Simulation summary

tetragonal SbF3 [P4/nmm]
functional: DFT-HSE06
calculated bandgap: 4.6 eV
expt.: SbF3 (Ama2): optical gap 4.3 eV (UV-vis-NIR absorption edge)

hexagonal Gd2OSeF2 [P6_3/m]
functional: DFT-HSE06
calculated bandgap: 3.8 eV

monoclinic CsAlVO(PO4)2·H2O [P2_1/c]
functional: DFT-HSE06
calculated bandgap: 4.4 eV

rhombohedral IrNiCo2Sc4 [R-3m]
functional: DFT-r2SCAN
calculated bandgap: 0.0 eV

monoclinic HfCoF6 [C2/m]
functional: DFT-HSE06
calculated bandgap: 5.2 eV

tetragonal SnRuY2 [P4/mmm]
functional: DFT-HSE06
calculated bandgap: 0.0 eV

triclinic PbRbO2 [P-1]
functional: DFT-HSE06
calculated bandgap: 2.7 eV

orthorhombic Ga2CaSe2S2 [Cccm]
functional: DFT-HSE06
calculated bandgap: 3.1 eV